LaYSiS5 (space group #26) by r²SCAN+rVV10 → volume per atom 20.0 Å3/atom
NiCoMoS4 (space group #82) by r²SCAN+rVV10 → volume per atom 15.7 Å3/atom
monoclinic zinc metasilicate pyroxene, non-spin-polarized by r²SCAN+U → volume per atom 11.1 Å3/atom [experiment: ZnSiO3 (C2/c): volume = 11.05 Å³/atom (diffraction)]
Ba2GeSiP4 (space group #92) by DFT (r2SCAN) → volume per atom 25.5 Å3/atom
Mg2Cr5C3 (space group P21/m) by DFT (r2SCAN) → volume per atom 11.8 Å3/atom
CsTaS4 (space group #2) by hybrid DFT (HSE06) → volume per atom 35.1 Å3/atom
BaLaO2 (space group Pm) by DFT (r2SCAN) → volume per atom 22.6 Å3/atom
CoS (cobaltous sulfide) (space group #216) by r²SCAN+rVV10 → volume per atom 17.4 Å3/atom [experiment: CoS (P63/mmc): volume = 12.66 Å³/atom (diffraction)]
AgZnBSe3 (space group #122) by r²SCAN+rVV10 → volume per atom 20.1 Å3/atom
LaCu2Au4 (space group P42/ncm) by DFT (r2SCAN) → volume per atom 18.3 Å3/atom
AlSn2Se5F (space group #8) by r²SCAN+rVV10 → volume per atom 25.0 Å3/atom
Sr2VO4F (space group #14) by r²SCAN+rVV10 → volume per atom 15.3 Å3/atom